Nd2NiCuC4 (Pmm2) | r2SCAN meta-GGA | cell volume per atom: 14 Å3/atom
Pb(HF2)F (P21/m) | r²SCAN+rVV10 | cell volume per atom: 14 Å3/atom
Zr3ICl2 (C2/m) | vdW-DF-cx | cell volume per atom: 25 Å3/atom
Co2PtCu (R-3m) | r2SCAN meta-GGA | cell volume per atom: 12 Å3/atom
Zn2P2S6 (C2/m) | HSE06+D3 | cell volume per atom: 19 Å3/atom
β-Y2Si2O7 (C2/m) | r2SCAN meta-GGA | cell volume per atom: 13 Å3/atom [expt.: volume 12.91 Å³/atom (100 K, diffraction)]
Ra2BaTiO5 (P4mm) | r2SCAN meta-GGA | cell volume per atom: 18 Å3/atom
CaPtBe (P21/c) | r²SCAN+rVV10 | cell volume per atom: 18 Å3/atom